Simulation summary

Crystal  Space group  System  Functional  Remark  Result  expt.
AgPt$_{2}$Mo  P4/mmm  -  DFT (PBEsol)  -  bulk modulus 224 GPa  -
Ni$_{2}$CoTi$_{2}$Si$_{10}$  R$\bar{3}$m  neutral Va$_\text{Si}$ center (next to 3 Ni, 6 Si and 1 Ti), 45-atom supercell  DFT (PBEsol)  -  density of states within about 0.4 eV of the Fermi level 0.356 states/eV per atom  -
VNbTa$_{2}$O$_{10}$  Amm2  Mo$_\text{Ta}$ center (site 1 of 2), 1 out of 4  DD-RSH-CAM  doubtful  calculated widest gap near the Fermi level 1.712 eV  -
MgGeNb$_{2}$O$_{8}$  Cm  Mo$_\text{Nb}$ center (site 2 of 2), 1 out of 8  LDA+U  -  net spin moment of the cell 1 μB; largest spin moment on one atom 0.700 μB  -
TiSiO$_{4}$ (titanium orthosilicate)  I4$_{1}$/a  -  DFT (PBEsol)  doubtful: it relaxed to a cell whose proportions differ from the given one's by over 8%  volume 9 Å³/atom  -
InRu$_{3}$Sc$_{2}$ (100)  Cmmm  film thickness 6.6 Å  MS-B86bl  -  density of states within about 0.2 eV of the Fermi level 1.036 states/eV per atom  -
orthorhombic copper germanium selenide  -  Si$_\text{Cu}$ center, 1 out of 10  DFT (r2SCAN)  -  lattice constant a 4.213 Å; lattice constant b 11.68 Å; lattice constant c 5.360 Å; mean distance from the doped site to its 4 nearest neighbours 2.342 Å; change in volume per atom 1.883 %  -
Mg4YCu2  R-3m  -  SevenNet-0 (machine-learned potential)  doubtful: it relaxed to a cell whose proportions differ from the given one's by over 8%; without LO-TO splitting  highest zone-center phonon 265 cm-1  -
Al$_{5}$RhY  P4/mmm  neutral Y$_\text{Al}$ center (11-fold site), 56-atom supercell, elemental reference states  DFT (r2SCAN)  doubtful  formation energy 1.5 eV  -
Y3Zn9Al2  C2/m  Ge substituting for Al, 1 in 4  DFT (PBEsol)  -  density of states within about 0.4 eV of the Fermi level 0.445 states/eV per atom  -
MoSi2-type AlAu$_{2}$  -  Fe$_\text{Al}$ center, 1 out of 9  DFT (r2SCAN)  -  lattice constant a 3.319 Å; lattice constant c 8.899 Å; mean distance from the doped site to its 14 nearest neighbours 2.935 Å; change in volume per atom -0.240 %  -
FeTlS$_{2}$  C2/m  -  DFT (PBEsol)  not the ground state; doubtful  volume 21 Å³/atom  volume = 23.69 Å³/atom (diffraction)
Co$_{2}$PtPdGe$_{2}$  P4mm  neutral Co$_\text{Pd}$ center, 24-atom supercell, elemental reference states  DFT (PBEsol)  -  formation energy 1.0 eV  -
orthorhombic ruthenium diboride (100)  -  film thickness 5.7 Å  DFT (r2SCAN)  -  surface energy 2.7 J/m2  -
Zr$_{2}$SbP  P6$_{3}$/mmc  Sc$_\text{Zr}$ center, 1 out of 16  LAK  -  density of states within about 0.4 eV of the Fermi level 0.343 states/eV per atom  -
CoSnGe  F$\bar{4}$3m  -  DFT (PBEsol)  -  bulk modulus 121 GPa  -
ScYN$_{2}$ (001)  I4$_{1}$/amd  film thickness 7.0 Å  DFT-LDA  -  ionization potential 3.6 eV  -
Pd$_{4}$Sr$_{2}$P$_{3}$  I$\bar{4}$m2  Cl$_\text{P}$ center (4-fold site), 1 out of 15  DFT (PBEsol)  -  substitution energy 0.5 eV  -
3R-MoS2  R3m  Sb substituting for S (site 2 of 2), 1 in 32  r2SCAN+D3(BJ)  -  lattice constant a 3.186 Å; lattice constant c 18.36 Å; mean distance from the doped site to its 3 nearest neighbours 2.720 Å; change in volume per atom 0.491 %  -
NaCl-type scandium monoselenide  -  Re$_\text{Sc}$ center, 1 out of 16  DFT (r2SCAN)  -  density of states within about 0.4 eV of the Fermi level 0.559 states/eV per atom  -
In$_{2}$GeS (110)  I$\bar{4}$2d  film thickness 8.5 Å  hybrid DFT (HSE06)  -  ionization potential 5.1 eV  -
Ta2Nb5  R-3m  (10-11) surface, 7.9 Å film  hybrid DFT (HSE06)  doubtful: it includes the strain energy of another functional's geometry  surface energy 2.7 J/m2  -
Mo3Al2C  P4132  (001) surface, 6.8 Å film  r2SCAN+SOC  -  work function 4.3 eV  -
Li$_{4}$NaNBr$_{2}$  R$\bar{3}$m  -  MACE-MPA-0 (machine-learned potential)  -  formation energy -1.0 eV/atom  -